Simulation summary

compound; space group; system; method; remark; result; experimental value
TiW2ZrC4(010) slab; C2/m, No. 12; 6.2-Å-thick slab; GGA-PBE; -; "⟨d_NN⟩ 2.074 Å; slab thickness between the outermost nuclei 4.754 Å; shortest interatomic distance d_min 1.979 Å"; -
AlGaNAs(11-20) slab; P3m1, No. 156; 5.4-Å-thick slab; PBE+D3(BJ); doubtful: it includes the strain energy of another functional's geometry; E_surf 0.69 J m-2; -
ZrHfBa2S6; P21/c, No. 14; -; HSE06@PBE; -; calculated band gap 2.13 eV; -
InGaAs2; P3m1; neutral As vacancy (next to 4 In), 32-atom cell, from the pure elements; GGA-PBEsol; doubtful: it includes the strain energy of another functional's geometry; formation energy E_f 2.26 eV; -
Mo7WN8; P-6m2, No. 187; -; GGA-PBEsol; -; DOS within ~0.4 eV of E_F 0.409 states/eV per atom; -
Ni; Im-3m, No. 229; -; WC; -; atomic volume 10.6 Å3/atom; Ni (Fm-3m): volume = 10.94 Å³/atom (diffraction)
ReSTe; F-43m, No. 216; -; DFT-LDA; doubtful: the gap is so narrow that the bands may be crossed or inverted; calculated smallest valence-to-conduction band gap at the same k-point 0.648 eV; -
Mo2ZrWSe8; Pmm2, No. 25; -; optB88-vdW; -; calculated band gap 0.00 eV; -
In2CuAu3; P4mm, No. 99; Hg incorporated on the Au sublattice (next to 1 Au, 4 Cu and 5 In), sublattice concentration 1/12; PET-OMAD-S (machine-learned potential); -; energy of substitution 0.41 eV; -
Sn8Cu5Au3; P2/m, No. 10; -; LAK; doubtful: it includes the strain energy of another functional's geometry; formation energy from the elements 0.09 eV/atom; -
AuPd; -; (11-20)-oriented film, thickness ≈ 8 Å, Cu substituted for the outermost Au; DFT-LDA; -; calculated band gap 0.00 eV; -
FeZrRbAs2(100) slab; I-4m2, No. 119; 8.4-Å-thick slab; WC; -; net magnetic moment μ 0.48 μB per atom; -
Sb2SSeTe; R3m, No. 160; 2D sheet, 1 monolayer; HSE; -; calculated smallest valence-to-conduction band gap at the same k-point 1.346 eV; -
Zn3Ti3N; Fd-3m, No. 227; neutral Zn vacancy (6-fold site), 28-atom supercell; GGA-PBEsol; -; "mean radial displacement of the defect's first coordination shell (positive outward) -0.137 Å; maximum host-atom displacement 0.140 Å"; -
Co2GeSi(100) slab; P21, No. 4; 18.1-Å-thick slab; PW91; -; work function φ 4.41 eV; -
demicheleite-(I) (BiSI); -; (010) surface, 8.3-Å-thick slab; HSE06@PBE; -; calculated smallest valence-to-conduction band gap at the same k-point 2.820 eV; bulk BiSI (Pnma): smallest direct gap = 1.63 eV (room-temperature photoluminescence peak)